orthorhombic Bi1 Sb1 Te1 (Pnma) by HSE → calculated largest energy gap near the Fermi level 0.264 eV, calculated HOMO-LUMO gap 0.264 eV
LiBiF4 (I41/a), Cl substituting for F, 1 in 16 by DD-r2SCANH → calculated largest energy gap near the Fermi level 7.883 eV, calculated HOMO-LUMO gap 7.883 eV
cubic Hf1 Mg2 O4 (Fd-3m), V<sub>Hf</sub><sup>0</sup>, 28-atom cell by r2SCANh → calculated largest energy gap near the Fermi level 4.482 eV, calculated HOMO-LUMO gap 4.482 eV
Ga3PAsSb (Cm), Bi substituting for Sb (site 2 of 2), 8.33% Bi by r2SCANh → calculated largest energy gap near the Fermi level 0.454 eV, calculated HOMO-LUMO gap 0.454 eV
orthorhombic SiS2 (Ibam), Fe substituting for Si, 1 in 16 by BEEF-vdW → calculated largest energy gap near the Fermi level 1.251 eV, calculated HOMO-LUMO gap 0.348 eV
orthorhombic Hf1 O8 Zr3 (C222), V<sub>O</sub><sup>0</sup> (site 3 of 3), 36-atom cell by HSE → calculated largest energy gap near the Fermi level 3.686 eV, calculated HOMO-LUMO gap 1.939 eV
orthorhombic Al1 Ga3 P4 (C222<sub>1</sub>), In<sub>Ga</sub> (site 1 of 2), 1 in 12 by r2SCAN+rVV10 → calculated largest energy gap near the Fermi level 1.838 eV, calculated HOMO-LUMO gap 1.838 eV
orthorhombic Hf1 O8 Si1 Ti2 (Cmm2), vanadium dopant on a Ti site (site 2 of 2), 1 in 4 by HSE → calculated largest energy gap near the Fermi level 2.667 eV, calculated HOMO-LUMO gap 2.667 eV, total spin moment m<sub>s</sub> of the cell 1 μB, highest spin moment of any atom 0.844 μB
orthorhombic Mg1 O8 Si2 Zn3 (Imm2), V<sub>Zn</sub><sup>0</sup> (4-fold site), 28-atom cell by r2SCAN+D4 → calculated largest energy gap near the Fermi level 3.349 eV, calculated HOMO-LUMO gap 0.000 eV
MgZnCo4S8 (F-43m) by r2SCAN+rVV10 → calculated largest energy gap near the Fermi level 1.048 eV, calculated HOMO-LUMO gap 1.048 eV
Mo1 S4 Te4 W3, Se<sub>S</sub> (site 2 of 2) in a sheet, 1 in 12 by HISS → calculated largest energy gap near the Fermi level 1.915 eV, calculated HOMO-LUMO gap 1.915 eV
fergusonite YNbO<sub>4</sub> by DD-r2SCANH → calculated largest energy gap near the Fermi level 6.063 eV, calculated HOMO-LUMO gap 6.063 eV [experimental value: optical gap = 4.3 eV (luminescence excitation spectrum)]
HfV2WO10 (P4) by HSE → calculated largest energy gap near the Fermi level 2.366 eV, calculated HOMO-LUMO gap 2.366 eV
orthorhombic P1 S4 Sb1 (C222<sub>1</sub>), Bi<sub>Sb</sub>, 1 in 8 by HSE → calculated largest energy gap near the Fermi level 2.767 eV, calculated HOMO-LUMO gap 2.767 eV
orthorhombic BaSi2 (Pnma) by r²SCAN → calculated largest energy gap near the Fermi level 1.029 eV, calculated HOMO-LUMO gap 1.029 eV [experimental value: band gap = 1.3 eV (orthorhombic BaSi2 type, 300 K, indirect)]
orthorhombic H2 O2 P1 Rb1 (Pnma) by WC → calculated largest energy gap near the Fermi level 5.153 eV, calculated HOMO-LUMO gap 5.153 eV
rhombohedral O9 Sc4 Sr3 (R3), Y<sub>Sr</sub> (site 3 of 3), 1 in 6 by HSE → calculated largest energy gap near the Fermi level 3.770 eV, calculated HOMO-LUMO gap 1.137 eV, total spin moment m<sub>s</sub> of the cell 1 μB, highest spin moment of any atom 0.076 μB
monoclinic Al2 As1 In4 P5 (Cm), As<sub>P</sub><sup>0</sup> (site 4 of 5), 48-atom cell by r²SCAN → calculated largest energy gap near the Fermi level 1.593 eV, calculated HOMO-LUMO gap 1.593 eV
La2GeBr2 (P-3m1), Sn substituting for Ge, 1 in 7 by r2SCAN+rVV10 → calculated largest energy gap near the Fermi level 0.510 eV, calculated HOMO-LUMO gap 0.510 eV
LiNbTe2 (P63/mmc), V substituting for Nb, 1 in 8 by DD-r2SCANH → calculated largest energy gap near the Fermi level 0.674 eV, calculated HOMO-LUMO gap 0.674 eV
cubic Be1 Cd3 S4 (P-43m), Te<sub>S</sub>, 1 in 16 by HSE → calculated largest energy gap near the Fermi level 2.378 eV, calculated HOMO-LUMO gap 2.378 eV
Pt2SSe3, P substituting for Se (site 2 of 2) in a sheet, 1 in 12 by r2SCAN+SOC → calculated largest energy gap near the Fermi level 1.077 eV, calculated HOMO-LUMO gap 0.000 eV
alpha-BaZrP<sub>2</sub>O<sub>8</sub> (C2/m), V<sub>O</sub><sup>0</sup> (site 1 of 3), 36-atom cell by BLYP → calculated largest energy gap near the Fermi level 3.289 eV, calculated HOMO-LUMO gap 3.289 eV
chalcopyrite AgAlTe<sub>2</sub>, W<sub>Ag</sub>, 1 in 8 by HSE (remark: doubtful: a missing or small moment may come from starting with too little spin, or none) → calculated largest energy gap near the Fermi level 0.744 eV, calculated HOMO-LUMO gap 0.000 eV, total spin moment m<sub>s</sub> of the cell 1 μB, highest spin moment of any atom 0.532 μB [experimental value: undoped AgAlTe2 (I-42d): band gap = 2.3 eV]
KScIn2Br6 (R3), Cd substituting for In (site 2 of 2), 1 in 6 by RS-DDH → calculated largest energy gap near the Fermi level 1.431 eV, calculated HOMO-LUMO gap 1.426 eV, total spin moment m<sub>s</sub> of the cell 1 μB, highest spin moment of any atom 0.344 μB
tetragonal Ba1 Cu2 O2 (I4<sub>1</sub>/amd), H<sub>O</sub>, 12.5% H by r2SCAN+D4 → calculated largest energy gap near the Fermi level 1.804 eV, calculated HOMO-LUMO gap 0.000 eV
2H delafossite CuAlO<sub>2</sub>, In<sub>Al</sub>, 1 in 18 by HSE → calculated largest energy gap near the Fermi level 3.365 eV, calculated HOMO-LUMO gap 3.365 eV
hexagonal O2 Si1 (P6<sub>3</sub>22), Pt<sub>Si</sub>, 1 in 12 by HSE → calculated largest energy gap near the Fermi level 3.324 eV, calculated HOMO-LUMO gap 2.525 eV [experimental value: undoped O2 Si1 (amorphous, fused silica): band gap = 9.0 eV (298 K)]
monoclinic Al3 As6 B1 Ga2 (Cm) by HSE → calculated largest energy gap near the Fermi level 1.325 eV, calculated HOMO-LUMO gap 1.325 eV
Pb3CdS4 (Imm2), Ag substituting for Pb (5-fold site), 1 in 9 by HSE (remark: doubtful: the run may have ended in a false, metastable or unconverged electronic or spin state) → calculated largest energy gap near the Fermi level 1.250 eV
tetragonal Mg1 O6 Ta2 (P4<sub>2</sub>/mnm) by DSH → calculated largest energy gap near the Fermi level 5.510 eV, calculated HOMO-LUMO gap 5.510 eV [experimental value: band gap = 4.28 eV (absorption edge in optical transmission)]
trigonal Ga3 In2 N6 Sc1 (P3m1) by DFT-LDA → calculated largest energy gap near the Fermi level 0.591 eV, calculated HOMO-LUMO gap 0.591 eV